First-principles data

GGA-PBE gives perovskite BaZrS3 an a of 7.168 Å, a b-axis length of 10.04 Å, a c of 7.027 Å, a density of 4.268 g/cc, a mean nearest-neighbor separation of 2.677 Å and a min. Ba–1NN distance of 3.160 Å. When it is measured, a = 7.061, b = 9.977, c = 7.014 Å (powder XRD, on the paper's own axes).
GGA-PBE gives Li2PbSi (P63/mmc) (at 2 GPa) an average volume per atom of 21.2 A^3/atom.
MACE-MPA-0 (machine-learned potential) gives V6PtPd (P4/mmm) (+1% biaxial strain in the (001) plane, other dimensions held) an elastic strain energy of 3.488 meV per atom and a half-trace of the in-plane stress tensor (compression negative) of 3.953 GPa.
LDA predicts that WPtS2Se2 (P2/m) has a DOS near EF (about ±0.2 eV) of 0.551 states/eV per atom.
HSE06@PBE predicts that a sheet of ordered W0.5Mo0.5S2 (+1.5% in-plane uniaxial strain perpendicular to the shortest lattice vector, other dimensions fixed) has a valence band maximum below the vacuum level of 6.01 eV.
PBE+D3(BJ) predicts that 2H-SnS2 (P-3m1) (+2.4% biaxial strain in the (0001) plane, other dimensions held) has a lowest zone-centre optic mode frequency (negative when imaginary) of 189.9 1/cm.
LDA gives tetragonal HfO2 ((100) in-plane biaxial strain of -3.6%) an effective mass of electrons of 0.66 m0.
GGA-PBEsol gives Cs2Pb2Cl5Br (Cmmm) an average volume per atom of 36.5 A^3/atom.